Q: What does DFT-PBE give for orthorhombic CoFe3(0 1 0) surface (space group #65) (6.0 Å thick film)?
A: The calculated E_gap is 0.00 eV.

Task: estimate the HSE06@PBE result for the (0001) surface of alpha-quartz GeO2 (space group P3121) (7.7 Å film).
Answer: calculated E_gap 4.22 eV
In the lab, bulk GeO2 (hexagonal, quartz type, P3121) shows a band gap of 6.6 eV.

Q: What does DFT (r2SCAN) give for orthorhombic Bi3ScO4Se2 (space group #38)?
A: The calculated E_gap is 1.75 eV.

Task: estimate the PBE+D3(BJ) result for zincblende aluminum nitride(1 1 0) surface (7.8 Å thick film).
Answer: calculated E_gap 2.25 eV
As measured, bulk AlN (zincblende, F-43m) has a band gap of 5.4 eV (indirect).

Task: estimate the PBE0@PBE result for monoclinic ordered In0.5Ga0.5N(0 1 0) surface (space group #8) (8.4 Å thick film).
Answer: calculated E_gap 2.41 eV
In the lab, In0.5Ga0.5N (alloy, wurtzite, P63mc) shows a band gap of 1.75 eV (film, 295 K, optical absorption).

Q: What does hybrid DFT (HSE06) give for trigonal ordered Hg0.5Zn0.5Se (space group #156)?
A: The calculated E_gap is 0.76 eV.

Q: What does DFT-PBE give for the (11-20) surface of GaAlNP (space group P3m1) (7.0 Å film)?
A: The calculated E_gap is 1.15 eV.

Task: estimate the WC result for tetragonal ordered BaTe0.5S0.5 (space group #123).
Answer: calculated E_gap 1.59 eV

Q: What does DFT-PBEsol give for rhombohedral ZnScInO4(11-20) surface (space group #160) (5.1 Å thick film)?
A: The calculated E_gap is 1.79 eV.

Q: What does DFT (LDA) give for a 2D slab of monoclinic VBiS2Se2 (space group #6) (1 layer thick)?
A: The calculated E_gap is 0.00 eV.

Q: What does DFT-PBE give for orthorhombic NiIrSi2(1 1 0) surface (space group #26) (8.7 Å thick film)?
A: The calculated E_gap is 0.00 eV.

Task: estimate the r2SCAN+D4 result for tetragonal ordered Al0.5In0.5Sb (space group #123).
Answer: calculated E_gap 0.00 eV

Task: estimate the PBE+D3(BJ) result for tetragonal ordered Mg0.75Zn0.25O (space group #123).
Answer: calculated E_gap 2.51 eV

Task: estimate the HSE06@PBE result for orthorhombic Al2GaP2As(0 1 0) surface (space group #44) (7.8 Å thick film).
Answer: calculated E_gap 1.94 eV

Task: estimate the hybrid DFT (HSE06) result for a sheet of WMo2S4Te2.
Answer: calculated E_gap 2.05 eV

Q: What does HSE06@PBE give for tetragonal lithium indium oxide(1 1 0) surface (6.1 Å thick film)?
A: The calculated E_gap is 3.12 eV.
Experimentally, LiInO2 (I41/amd) has an optical gap of 4.0 eV (from a Tauc plot, at an unstated temperature, by diffuse reflectance, on a powder).

Q: What does r2SCAN+D4 give for Cd9Zn2HgS12 (space group Cm)?
A: The calculated E_gap is 1.50 eV.

Task: estimate the vdW-DF-C09 result for tetragonal MgLi2 (space group #139).
Answer: calculated E_gap 0.00 eV

Q: What does DFT-PBE give for orthorhombic ordered Hf0.5Zr0.5O2 (space group #50)?
A: The calculated E_gap is 4.21 eV.

Q: What does PBE+D3(BJ) give for GaInO3 II?
A: The calculated E_gap is 1.53 eV.
Experiment gives GaInO3 (β-Ga2O3 type, C2/m) a band gap of 3.3 eV (approximate).

Q: What does HSE06@PBE give for trigonal GaAl5N6(10-10) surface (space group #157) (14.1 Å thick film)?
A: The calculated E_gap is 4.24 eV.

Task: estimate the DFT (LDA) result for a 2D slab of rhombohedral GeSb2Se4 (space group #160) (1 layer thick) (remark: doubtful: the gap is so narrow that the bands may be crossed or inverted).
Answer: calculated E_gap 0.02 eV

Task: estimate the WC result for rhombohedral Ti2CN (space group #166).
Answer: calculated E_gap 0.00 eV

Q: What does HSE06@PBE give for a 2D slab of skippenite (Bi2Se2Te) (space group #166) (1 layer thick)?
A: The calculated E_gap is 1.71 eV.
In the lab, bulk Bi2Se2Te (alloy, R-3m) shows a band gap of 0.25 eV (ARPES at 10-80 K).

Q: What does optB86b-vdW give for CaF2-type platinum dialuminide(1 1 0) surface (12.5 Å thick film)?
A: The calculated E_gap is 0.00 eV.
In experiments on bulk PtAl2 (Fm-3m), the band gap is 0 eV (a metal, no gap).

Q: What does hybrid DFT (HSE06) give for monoclinic Al2Ga4InYN8 (space group #8)?
A: The calculated E_gap is 2.94 eV.

Q: What does DFT-PBEsol give for orthorhombic WHfO4(1 0 0) surface (space group #65) (13.5 Å thick film)?
A: The calculated E_gap is 0.00 eV.

Task: estimate the HSE06@PBE result for tetragonal ordered NaTa0.5Nb0.5O3 (space group #83).
Answer: calculated E_gap 3.77 eV

Q: What does HSE06@PBE give for the (11-20) surface of MgZnO2 (space group P3m1) (4.9 Å film)?
A: The calculated E_gap is 3.87 eV.
When MgZnO2 (alloy, P63mc) is measured, the band gap is 4.5 eV (film).

Task: estimate the HSE06@PBE result for the (010) surface of MgZn2SeTe2 (space group Imm2) (4.3 Å film).
Answer: calculated E_gap 2.62 eV

Q: What does r2SCAN+D4 give for CsCl-type thorium monoarsenide?
A: The calculated E_gap is 0.00 eV.

Task: estimate the HSE06@PBE result for perovskite barium zirconium sulfide(1 0 0) surface (space group #62) (10.6 Å thick film).
Answer: calculated E_gap 2.11 eV
Measurements on bulk BaZrS3 (Pnma) find a band gap of 1.92 eV (single crystal, 295 K, band-to-band photoluminescence).